| Formula | Space group | System | expt. | Functional | Remark | Result |
|---|---|---|---|---|---|---|
| rhombohedral CsHS | R3m | - | - | HSEsol | - | theoretical smallest direct gap 4.087 eV |
| tetragonal NbO₄Y | I4₁/amd | - | NbO4Y (C2/c): optical gap = 4.3 eV (luminescence excitation spectrum) | r²SCAN+D3(BJ)-ATM | - | theoretical band gap 4.6 eV |
| orthorhombic Al₂O₅Si | Cmcm | - | Al2O5Si (sillimanite, Pnma): formation enthalpy = -3.3526 eV/atom (298 K) | r²SCAN+D3(BJ) | - | energy of formation -3.1 eV/atom |
| Ti2AgPdGa2 | P-6m2 | - | - | GGA-PBEsol | - | phonon-limited resistivity at 300 K 34 μΩ cm |
| rhombohedral O₃SbY | R3m | - | - | GGA-PBEsol | - | theoretical band gap 3.4 eV |
| Ba3Hf3Sb2P4 | P-1 | - | - | r2SCAN meta-GGA | - | volume 27 Å³/atom |
| monoclinic In₂S₃Si₂Te₃ | Cm | - | - | HSE06+D3(BJ) | - | volume 25 Å³/atom |
| D019 Ir₃Mo | - | - | volume = 14.29 Å³/atom (diffraction) | optB86b-vdW | - | volume 15 Å³/atom |
| trigonal Ge₂O₆Zr | P3̄1m | [112̄0], [0001] shear strain component = +4.5% | - | GGA-PBEsol | without LO-TO splitting | top optical phonon 759 cm-1 |
| trigonal Se₂TaTe₂W | P3m1 | - | - | r²SCAN+rVV10 | - | energy of formation -0.5 eV/atom |
| tetragonal CSc₂TiZn | P4/mmm | - | - | MACE-MPA-0 (machine-learned potential) | - | bulk modulus 93 GPa |
| orthorhombic Co₂Fe₂MnSc | Imm2 | - | - | r2SCAN meta-GGA | - | net moment 1.9 μB/atom |
| monoclinic AlAsBi₃Ga₃ | Pm | - | - | r²SCAN+SOC | - | energy of formation -0.1 eV/atom |
| hexagonal CuLaSb | P6₃/mmc | - | - | AM05 | - | density of states within about 0.2 eV of the Fermi level 0.852 states/eV per atom |
| tetragonal AgLaN | P4/nmm | - | - | HISS | - | elastic constant C33 143.6 GPa; elastic constant C44 47.59 GPa; Poisson's ratio (Hill average) 0.257; longitudinal speed of sound in a polycrystal 4.617 km/s; transverse speed of sound in a polycrystal 2.642 km/s; elastic Debye temperature 328.7 K |
| cubic ordered Sr₀.₅Ca₀.₅Cd | Fm3̄m | in the unit cell of SrCaAg₂ | - | GGA-PBEsol | - | lowest optical phonon at the zone centre (negative if imaginary) 73.12 cm⁻¹; electron-phonon coupling constant λ 0.335; electrons' mean free path at 300 K 7.865 nm |
| AlB2-type TiB2 | P6/mmm | -1.2% biaxial strain in the (10-10) plane | - | HSE06 hybrid DFT | - | lowest optical phonon at the zone centre (negative if imaginary) 548.7 cm⁻¹ |
| orthorhombic CaH₅KNa₂ | Immm | - | - | GGA-PBEsol | - | volume 17 Å³/atom |
| tetragonal HfMoNb₂ | P4/mmm | [001], [100] shear strain component = +1.5% | - | rMS-RPBEl | - | theoretical band gap 0.0 eV |
| rhombohedral AuCd₂Ga | R3m | in the unit cell of AuIn₂Ga | - | HSE06 hybrid DFT | - | theoretical band gap 0.0 eV |
| cubic InNiPdZn | F4̄3m | - | - | GGA-PBEsol | without LO-TO splitting | top optical phonon 192 cm-1 |
| tetragonal CeO₄Sn | P4/mmm | biaxial ε∥ = -1.5%, (001) plane | - | rVV10+U+SOC | - | lowest optical phonon at the zone centre (negative if imaginary) -266.3 cm⁻¹ |
| trigonal C₄SiTaTi₂ | P3m1 | ε = -2.4% along [0001], all other strain components zero | - | MACE-MPA-0 (machine-learned potential) | - | lowest optical phonon at the zone centre (negative if imaginary) 73.25 cm⁻¹ |
| Cu5AgO2 | Cm | - | - | PBEsol+U | doubtful: it includes the strain energy of another functional's geometry | energy of mixing from Ag3O and Cu3O in the P-31m structure 32.12 meV/atom |
| rhombohedral BrNa₂O₆Sc | R3̄ | - | - | HSE06 hybrid DFT | - | energy of formation -1.2 eV/atom |
| monoclinic Br₄K₂RbTl | P2/m | ε_biax = +3.6% in the (001) plane, all other strains zero | - | GLLB-SC | - | theoretical smallest direct gap 6.672 eV |
| orthorhombic CdInSrZn₂ | Imm2 | - | - | GGA-PBEsol | - | volume 23 Å³/atom |
| tetragonal CuGaMg₄ | I422 | - | - | r2SCAN meta-GGA | - | phonon-limited resistivity at 300 K 9 μΩ cm |
| orthorhombic C₂TaW₂ | Immm | - | - | DFT-LDA | - | energy of formation -0.2 eV/atom |
| trigonal Al₄AsPSb₂ | P3m1 | - | - | TASK | doubtful | mean electron mass 0.37 m_e |
| monoclinic AgO₃Ta | C2/m | biaxial ε∥ = +1.6%, (010) plane | - | PET-OMAD-S (machine-learned potential) | - | energy relative to the unstrained cell 3.783 meV/atom; mean in-plane stress, positive in tension 2.630 GPa |
| rock-salt NbC | Fm-3m | - | - | HSE06 hybrid DFT | - | density of states within about 0.4 eV of the Fermi level 0.282 states/eV per atom |